{"formula": "V₄Cr₃Mo₂", "sg": "Cm", "xc": "DFT (r2SCAN)", "calculated energy band gap [eV]": 0.00}
{"formula": "VRu", "case": "(110) film, about 8 Å thick", "xc": "DFT-PBEsol", "calculated energy band gap [eV]": 0.00}
{"formula": "CdZn₄SeTe₄", "sg": "Imm2", "case": "(1 0 0) slab, 6.4 Å film", "xc": "hybrid DFT (HSE06)", "calculated energy band gap [eV]": 2.56}
{"formula": "Ti₂NbIn", "sg": "Fm3̄m", "case": "(1 1 0) slab, 11.6 Å film", "xc": "hybrid DFT (HSE06)", "calculated energy band gap [eV]": 0.00}
{"formula": "Zr₂TaSi₂", "sg": "P4/mbm", "case": "(1 0 0) slab, 10.2 Å film", "xc": "hybrid DFT (HSE06)", "calculated energy band gap [eV]": 0.00}
{"formula": "ScZrTi₂P₂", "sg": "I4mm", "case": "(1 0 0) slab, 7.3 Å film", "xc": "hybrid DFT (HSE06)", "calculated energy band gap [eV]": 0.00}
{"formula": "beta-WP₂", "case": "(1 0 0) slab, 7.9 Å film", "xc": "r2SCAN+SOC", "calculated energy band gap [eV]": 0.00, "expt.": "bulk WP2 (Cmc21): band gap = 0 eV (a metal, no gap)"}
{"formula": "PdTl₂Br₆", "sg": "Fm3̄m", "xc": "DFT (r2SCAN)", "calculated energy band gap [eV]": 0.58}